First-principles data

compound & symmetry & system & functional & remark & result & experiment \\
\hline
HfNb2O7 & Pa-3 & at 4 GPa & PBEsol & - & computed band gap 4.0 eV & - \\
Ir2ZnAl & Fm-3m & - & HSE06 & - & density of states within about 0.2 eV of the Fermi level 0.180 states/eV per atom; mean Fermi velocity 13.20 10⁵ m/s & - \\
CoMoN2 & P63mc & - & PBEsol+SOC & - & net moment 0.2 μB/atom & - \\
PdNiO$_2$ (palladium nickel oxide) & R$\bar{3}$m, rhombohedral & (0001) in-plane biaxial strain of -0.5% & r2SCAN & without LO-TO splitting & top optical phonon 628 cm-1 & - \\
CuAl$_2$PS$_2$ & I$\bar{4}$m2, tetragonal & - & TASK & - & computed smallest direct gap 2.077 eV & - \\
BaLaIr & P3m1 & - & r2SCAN & - & lowest optical phonon at the zone centre (negative if imaginary) 65.97 cm⁻¹; resistivity from phonons at 300 K (in the basal plane) 31.43 μΩ cm; resistivity from phonons at 300 K (along c) 50.66 μΩ cm; electron-phonon coupling constant λ 0.223; electrons' mean free path at 300 K 10.34 nm & - \\
Ag$_2$ScInBr$_6$ (silver scandium indium bromide) & R3, rhombohedral & - & PBEsol & - & elastic Debye temperature 125.3 K & - \\
Ge-III & - & (001) in-plane biaxial strain of +3% & SevenNet-0 (machine-learned potential) & - & volume 22 Å³/atom & unstrained Ge (P43212): volume = 20.45 Å³/atom (diffraction) \\
CaSc$_2$ZrO$_6$ (calcium scandium zirconium oxide) & R$\bar{3}$, rhombohedral & - & r2SCAN & without LO-TO splitting & top optical phonon 630 cm-1 & - \\
Mo-Pt compound MoPt$_3$ & I4/mmm, tetragonal & - & PBEsol & - & volume 15 Å³/atom & - \\
YTl$_2$BiSeS$_3$ & Pm, monoclinic & - & PBEsol & - & lowest optical phonon at the zone centre (negative if imaginary) 33.41 cm⁻¹ & - \\
GaSb (gallium antimonide) & R$\bar{3}$m, rhombohedral & uniaxial [0001] strain of -2% & BEEF-vdW & - & volume 31 Å³/atom & - \\
Pt-Cu-Ga compound Pt$_2$CuGa & Fm$\bar{3}$m, cubic & - & LDA & - & volume 14 Å³/atom & - \\
Zr$_3$N$_4$ (zirconium nitride) & R$\bar{3}$m, rhombohedral & - & BEEF-vdW & without LO-TO splitting & top optical phonon 656 cm-1 & - \\
orthorhombic LaTaO$_4$ & - & (100) biaxial strain, ε$_∥$ = +3%, ε$_⊥$ = 0 & PBEsol & - & computed smallest direct gap 3.744 eV & - \\
Rb$_2$CdF$_4$ (rubidium cadmium fluoride) & I4/mmm, tetragonal & (001) in-plane biaxial strain of +1.6% & r2SCAN+D3(BJ)-ATM & - & static permittivity 13 & - \\
Ga4NP2Bi & Pmm2 & - & PET-OMAD-S (machine-learned potential) & - & volume 20 Å³/atom & - \\
Ta-Fe-Rh compound TaFeRh$_2$ & P4/mmm, tetragonal & - & MACE-MPA-0 (machine-learned potential) & - & energy of formation -0.4 eV/atom & - \\
TaNbCo2Si2 & P-4m2 & - & r2SCAN & - & volume 15 Å³/atom & - \\
ZnSe (zinc selenide) & R3m, rhombohedral & - & r2SCAN & - & density 5.271 g/cm³; mean distance to the nearest neighbour 2.453 Å; lattice constant a 4.004 Å; lattice constant c 58.96 Å; mean distance from the Zn site to its 4 nearest neighbours 2.454 Å & ZnSe (F-43m): density = 5.27 g/cm³ (Irtran 4) \\
Al$_5$As$_3$Sb$_2$ & R3m, rhombohedral & - & PBEsol & - & mean electron mass 0.10 m_e & - \\
Ti2AlO & P63/mmc & - & PBEsol & - & elastic constant C33 285.6 GPa; elastic constant C44 109.5 GPa; Poisson's ratio (Hill average) 0.258; longitudinal speed of sound in a polycrystal 7.997 km/s; transverse speed of sound in a polycrystal 4.569 km/s; elastic Debye temperature 648.8 K & - \\
Zn$_4$SeSPo$_2$ & I$\bar{4}$, tetragonal & uniaxial [110] strain of +1% & PET-MAD-S 1.6 (machine-learned potential) & - & lowest optical phonon at the zone centre (negative if imaginary) 52.48 cm⁻¹ & - \\
La-Sc-In-Ga compound La$_2$Sc$_4$InGa$_5$ & I4/mmm, tetragonal & - & r2SCAN & - & density of states within about 0.4 eV of the Fermi level 0.543 states/eV per atom; highest zone-centre vibration of the computed cell 246.0 cm⁻¹; energy of mixing from LaSc2In3 and LaSc2Ga3 in the P4/mmm structure 14.02 meV/atom & - \\